First-principles data

Formula & Symmetry & System & Method & Result & expt. \\
\hline
Mg3S2Se & I-4m2 & - & MACE-MPA-0 (machine-learned potential) & minimum optical phonon frequency ω$_{min}$ at the Γ point (imaginary modes negative) 84.97 1/cm & - \\
high quartz (silicon dioxide) & - & (11$\bar{2}$0) biaxial strain, ε = +1.6% & MACE-MPA-0 (machine-learned potential) & V/N 14.2 Å^3/atom & unstrained SiO2 (P6222): volume = 13.23 Å³/atom (diffraction) \\
delta-vanadium mononitride & - & - & SevenNet-0 (machine-learned potential) & formation energy -1.00 eV per atom & formation enthalpy = -52 kcal/mol (298 K) \\
SrNi$_{2}$Ag$_{6}$In$_{3}$ & P6/mmm & - & PBE & formation energy -0.03 eV per atom & - \\
ordered Si$_{0.25}$Ge$_{0.75}$C & P$\bar{4}$3m & (111) biaxial strain, ε = -1.5% & LDA & energy relative to the unstrained structure 8.993 meV per atom; average of the two in-plane principal stresses (tension taken as positive) -8.543 GPa & - \\
tin tetraiodide (SnI$_{4}$) & P$\bar{4}$3m & - & r2SCAN+D3(BJ) & calculated band gap E$_{g}$ 1.29 eV & SnI4 (Pa-3): optical gap = 2.6 eV (film, UV-vis absorption) \\
indium monosulfide (InS) & - & freestanding sheet & PBEsol & ionization energy 6.40 eV & - \\
Zn3S2Se & Cc & -1.6% uniaxial strain along [100] & Stillinger-Weber (force field) & V/N 20.9 Å^3/atom & - \\
lithium niobate-type TiFeO$_{3}$ & - & +2.4% [0001] uniaxial strain, lateral dimensions fixed & PBE & largest single-site spin moment (m$_{max}$) 3.318 Bohr magnetons; energy relative to the unstrained structure 4.541 meV per atom; uniaxial normal stress (compression negative) 5.614 GPa & unstrained TiFeO3 (R-3): ordered moment = 4 μB (for Fe, approximate, neutron diffraction) \\
CuPt-ordered In$_{0.5}$Al$_{0.5}$P & R3m & (0001) biaxial strain, ε = -4.5% & PBEsol+D3(BJ) & calculated band gap E$_{g}$ 0.57 eV & In0.5Al0.5P (zincblende random alloy, F-43m): smallest direct gap = 2.6 eV (film, low-temperature optical absorption) \\
VW3Ge4Si4 & Imm2 & - & MACE-MPA-0 (machine-learned potential) & minimum optical phonon frequency ω$_{min}$ at the Γ point (imaginary modes negative) 121.4 1/cm & - \\
tetragonal potassium hexabromostannate & P4/mnc & (001) biaxial strain, ε = -2.4% & PBE0@PBE & calculated band gap E$_{g}$ 3.38 eV & - \\